r2SCAN predicts that rhombohedral MgHg₄Se₅ in R3m (on the lattice of MgCd4Se5) (remark: without LO-TO splitting) has a highest-frequency Γ mode without LO–TO splitting of 293 cm⁻¹.
PBEsol predicts that monoclinic Ti₄PAsBiSb in P2/m has a lowest optical phonon frequency at Γ (imaginary shown as negative) of 60.67 cm⁻¹.
LDA predicts that monoclinic Ca₃Tl₃Se₂SCl₃ in Cm has a ΔE_f of -1.65 eV atom⁻¹.
r2SCAN gives rhombohedral VMoF₆ in R3̄ (+1.5% uniaxial strain along [11-20]) a mean atomic volume of 13.3 Å3/atom.
r2SCAN gives monoclinic Rb₂PbZn₂S₄ in C2/m a mean atomic volume of 26.3 Å3/atom.
HSE12s predicts that B20 RuGe in P213 (+1% uniaxial strain along [111]) has a calculated bandgap energy of 0.60 eV. As measured, unstrained RuGe (B20 cubic, P213) has a band gap of 0.15 eV (ceramic, electrical resistivity).
HSE06+D3(BJ) predicts that ε-InSe has a calculated direct gap E_g,dir of 1.171 eV. In experiments on it, the band gap is 1.31 eV (4 K, near-band-edge photoluminescence peak).
HSE06 predicts that KSr2O6I in R-3 (-1.5% biaxial strain in the (11-20) plane) has a calculated bandgap energy of 4.76 eV.
PET-MAD-S 1.6 (machine-learned potential) gives MoSi5C6 in P3m1 (remark: without LO-TO splitting) a highest-frequency Γ mode without LO–TO splitting of 875 cm⁻¹.
PBEsol+D3(BJ) gives tetragonal InGaN₂ in P4̄m2 (at 20 GPa) a mean atomic volume of 12.1 Å3/atom.
r2SCAN gives orthorhombic Hf₂CrN₃ in Immm (-1.5% biaxial strain in the (001) plane) a mean density of states in a window of roughly ±0.2 eV centred on E_F of 0.240 states/eV per atom, a DOS spin polarization near E_F of -8.15 %, a maximum spin magnetic moment on a single atom of 2.649 μ_B and an average in-plane stress (σ_xx + σ_yy)/2 (tensile > 0) of -8.023 GPa.
PBEsol gives trigonal GaAl₂N₃ in P3̄m1 (+1% uniaxial strain along [11-20]) a calculated bandgap energy of 2.65 eV. In experiments on GaAl2N3 (alloy, P63mc), the band gap is 4.87 eV (film, optical transmittance and reflectance).
r2SCAN+D3(BJ) gives Hf2NbTiN2 in Amm2 a mean density of states in a window of roughly ±0.2 eV centred on E_F of 0.400 states/eV per atom.
PBEsol predicts that tetragonal YRu₂AsSi in I4mm (remark: without LO-TO splitting) has a highest-frequency Γ mode without LO–TO splitting of 398 cm⁻¹.
PET-OMat-S (machine-learned potential) gives rhombohedral InGa₃AsSb₃ in R3m an isotropic shear modulus μ (Hill approximation) of 24.00 GPa, a Hill-averaged Young's modulus of 60.74 GPa, a C11 of 76.74 GPa, a C12 of 27.36 GPa, a C13 of 22.55 GPa and a C33 of 90.10 GPa.
r2SCAN predicts that tetragonal CoNi₂Ga in P4/mmm (-3% uniaxial strain along [001]) has a mean atomic volume of 11.3 Å3/atom.
optB88-vdW predicts that rhombohedral Lu₂SbTe in R3m has a ΔE_f of -1.05 eV atom⁻¹.
HSE06 gives orthorhombic Mo₆B₃C in Amm2 a lowest optical phonon frequency at Γ (imaginary shown as negative) of 132.6 cm⁻¹.
PET-OMAD-S (machine-learned potential) predicts that monoclinic ZrAsSe in C2/m has a mean atomic volume of 20.0 Å3/atom.
r2SCAN predicts that hexagonal Mo₂Co₃Ag in P6̄m2 has a mean density of states in a window of roughly ±0.2 eV centred on E_F of 0.880 states/eV per atom, a DOS spin polarization near E_F of -25.12 % and a maximum spin magnetic moment on a single atom of 1.683 μ_B.
PET-OMat-S (machine-learned potential) gives InAsS4 in I-4 an isotropic shear modulus μ (Hill approximation) of 6.50 GPa, a Hill-averaged Young's modulus of 16.66 GPa, a C11 of 22.94 GPa, a C12 of 1.37 GPa, a C13 of 12.70 GPa and a C33 of 21.11 GPa.
r2SCAN+D3(BJ) predicts that monoclinic Mg₂CaI₆ in C2/m has a ΔE_f of -1.68 eV atom⁻¹.
AM05 predicts that tetragonal Pt₄Pd₆LiAu in I4/mmm (remark: doubtful: it includes the strain energy of another functional's geometry) has a ΔE_f of -0.11 eV atom⁻¹.
LDA gives CsPdBr3 in C2/m a ΔE_f of -1.18 eV atom⁻¹.